DFT results

| formula | symmetry | system | measured | theory | remark | result |
|---|---|---|---|---|---|---|
| Sn4C3O | No. 65 | - | - | SevenNet-0 (machine-learned potential) | doubtful: it relaxed to a cell whose proportions differ from the given one's by over 8% | G_Hill 28.81 GPa; Hill-averaged Young's modulus 79.10 GPa; Poisson's ratio (Voigt–Reuss–Hill average) 0.373; longitudinal sound speed in the polycrystalline material 4.399 km s⁻¹; aggregate shear-wave velocity V_S 1.980 km s⁻¹; θ_D from elastic constants 270.3 K |
| C6H4BBrO2 | C2/c | - | volume = 12.09 Å³/atom (120 K, diffraction) | rVV10 | - | atomic volume 12 A^3/atom |
| ditantalum pentoxide | No. 12 | pressurized to 6 GPa | - | HSE06+BSE | - | median optical transition energy 7.075 eV |
| Ag2CdSnTe4 | I-42m | -2% uniaxial strain along [001] | - | HSE06 | - | calculated min. direct gap 0.576 eV; median optical transition energy 3.762 eV |